tetragonal BaFe2PAs (No. 107), (100) surface, 3.8 Å thick layer by PBEsol → work function Φ 4.27 eV
InAlO3 (C2/m) by LDA → shear modulus (VRH average) 49.08 GPa, Young's modulus (Voigt–Reuss–Hill average) 135.0 GPa, highest zone-center phonon frequency of the computed cell 794.6 cm^-1
WTe2, Te-site P in a sheet, 1 in every 24 substituted by PBEsol → lattice parameter along the a axis 3.477 angstrom, vertical distance between the top and bottom atoms 3.777 angstrom, mean dopant–neighbour distance over the 3 closest atoms 2.407 angstrom, per-atom area change ΔA/A_0 -0.640 %
fcc Pd, (001) surface, 15.5 Å thick layer by PBEsol → electronic DOS in a window of about ±0.2 eV centered on the Fermi energy 2.183 states/eV per atom
tetragonal CsRbCl2 (No. 123), (110) surface, 10.1 Å thick layer by PBEsol → surface energy 0.10 J/m2
SrPbHfTiO6 (Pmmm) by PBEsol → mean atomic volume 13.0 A^3/atom
cubic NiIr3 (No. 221) by PBEsol → electronic DOS in a window of about ±0.4 eV centered on the Fermi energy 1.407 states/eV per atom, spin polarization near E_F -3.09 %, shear modulus (VRH average) 170.1 GPa, Young's modulus (Voigt–Reuss–Hill average) 437.1 GPa, highest zone-center phonon frequency of the computed cell 209.4 cm^-1, largest on-site spin moment 0.617 μB
rhombohedral SnGe3 (No. 160), (11-20) surface, slab thickness 6.3 Å, H-passivated by r2SCAN → electron affinity (EA) 3.45 eV
NbSe2 (Cm) by GFN1-xTB (tight binding) → mean atomic volume 17.6 A^3/atom; vs measured: NbSe2 (P-6m2): volume 21.56 Å³/atom (diffraction)
monoclinic Ga6TeSe5 (No. 8), sheet, number of layers: 1 by r2SCAN+D3(BJ) (remark: doubtful) → electron affinity (EA) 3.52 eV
Al5P3As2 (Imm2), (100) surface, 7.9 Å film by PBEsol → surface energy 0.91 J/m2
monoclinic Ba3Cd2As4 (No. 12), (010) surface, 9.3 Å thick layer by MACE-MPA-0 (machine-learned potential) → surface energy 0.60 J/m2
TaWS2Se2 (P-6m2), Br substituting for S, 1 in 8 by PBE+D3(BJ) → electronic DOS in a window of about ±0.4 eV centered on the Fermi energy 0.438 states/eV per atom
monoclinic Sc2Ga3AlN6 (No. 8) by MACE-MPA-0 (machine-learned potential) → mean atomic volume 12.5 A^3/atom
tetragonal WPt3 (No. 139), (100) surface, 3.9 Å thick layer by PBEsol → electronic DOS in a window of about ±0.2 eV centered on the Fermi energy 0.915 states/eV per atom
orthorhombic MoPt2Si3 (No. 26) by PBEsol → electronic DOS in a window of about ±0.4 eV centered on the Fermi energy 0.220 states/eV per atom
tetragonal Mg5S4Te (No. 119), (100) surface, 4.1 Å thick layer by PBEsol → electron affinity (EA) 3.25 eV
PtNiSi2, (010) film, about 12 Å thick, orientation given in the ordered crystal's axes, with cobalt in place of the outermost platinum by PBEsol → work function Φ 4.73 eV
orthorhombic HfTiO4 (No. 26), O-site N (next to 2 Ti), with 12.5% nitrogen by r2SCAN → calculated widest DOS gap near the Fermi level E_F 0.892 eV, calculated highest occupied to lowest unoccupied eigenvalue gap 0.602 eV; vs measured: HfTiO4 (orthorhombic, Pbcn): optical gap 3.42 eV (nanostructure, nanocrystalline sputtered film, allowed indirect transition, optical transmission)
GaAlNP (P3m1), (11-20) surface, 5.3 Å film by HSE06 → electron affinity (EA) 4.06 eV
InSc2N3 (Immm) by LDA → mean atomic volume 11.4 A^3/atom
hexagonal MnB2 (No. 191), neutral O interstitial defect, 24-site supercell by WC (remark: doubtful: differences from other cells or methods may come from unequal k-meshes, smearings or other settings) → largest on-site spin moment 2.080 μB
spinel Y2MgS4 (No. 227) by PBEsol → compression modulus 66 GPa
D019 Ti3In (No. 194), (0001) surface, 4.7 Å thick layer by r2SCAN (remark: doubtful: it includes the strain energy of another functional's geometry) → surface energy 1.78 J/m2